First-principles data

HfSSe [P2, No. 3] was studied in DFT-r2SCAN, where its computed lowest direct band-gap energy E_dir equals 2.361 eV. CoNi7 [Fm-3m] was studied in DFT-PBEsol, where its single-crystal elastic constant C44 equals 152.0 GPa, its largest atomic spin magnetic moment equals 1.734 μB, its Hill-averaged Poisson ratio equals 0.293, its longitudinal sound velocity v_l (polycrystalline) equals 6.346 km s⁻¹, its transverse wave speed c_T in a polycrystalline solid equals 3.435 km s⁻¹ and its θ_D from elastic constants equals 523.0 K. SnGeS2Se2 [Cm, No. 8] (+1% biaxial strain in the (100) plane) was studied in AK13 (remark: doubtful), where its hole effective mass (harmonic mean over directions) equals 0.842 m_0. Within DFT-PBEsol, TaNa3Se3Te [Cmc21, No. 36] is found to have a formation enthalpy of -0.84 eV per atom. wolframite InTaO4 [P2/c] was studied in WC, where its computed energy band gap equals 3.59 eV. Al4CuCoRh2 [R-3m, No. 166] was studied in PET-OMat-S (machine-learned potential), where its lowest zone-centre optic mode frequency (negative when imaginary) equals 103.2 cm⁻¹. ZnHg3S4 [Amm2, No. 38] (Imm2 order) was studied in HSEsol (remark: doubtful: it includes the strain energy of another functional's geometry), where its relative energy E_rel (reference: P-43m ordering) equals 10.87 meV/atom. Sn4GeTe5 [I4/mmm, No. 139] was studied in DFT-r2SCAN, where its volume per atom equals 31.3 Å^3/atom. Within PET-MAD-S 1.6 (machine-learned potential), SnTi2 [P63/mmc, No. 194] (+1.2% shear strain between [1-100] and [0001]) is found to have an energy relative to the unstrained structure of 0.465 meV/atom and a tangential stress of 0.685 GPa. Hg2MgTe3 [P-3m1, No. 164] was studied in SCAN+rVV10, where its density of states within about 0.2 eV of the Fermi energy equals 0.513 states/eV per atom. Hg3MgSeTe3 [R3m, No. 160] was studied in DFT-r2SCAN, where its single-crystal elastic constant C44 equals 12.09 GPa, its Hill-averaged Poisson ratio equals 0.345, its longitudinal sound velocity v_l (polycrystalline) equals 2.978 km s⁻¹, its transverse wave speed c_T in a polycrystalline solid equals 1.447 km s⁻¹ and its θ_D from elastic constants equals 150.6 K. Sn4Pt [Ccce, No. 68] (+1% uniaxial strain along [100]) was studied in PET-OMat-S (machine-learned potential), where its energy relative to the unstrained structure equals 0.526 meV/atom and its axial stress under uniaxial loading (tensile positive) equals 0.725 GPa. Within DFT-r2SCAN, La4Te3 [R-3m, No. 166] is found to have a computed energy band gap of 0.00 eV. Within MACE-MPA-0+D3(BJ) (machine-learned potential), HBr phase III (-1.2% biaxial strain in the (001) plane) (remark: doubtful: it relaxed to a cell whose proportions differ from the given one's by over 8%) is found to have a volume per atom of 23.5 Å^3/atom. Experiment gives unstrained HBr (Cmc21) a volume of 23.36 Å³/atom (diffraction). Sr3Mg2Ag2As4 [P-3m1] was studied in DFT-PBEsol, where its volume per atom equals 24.4 Å^3/atom. YIrF6 [R-3, No. 148] was studied in LC-ωPBE, where its computed energy band gap equals 10.61 eV.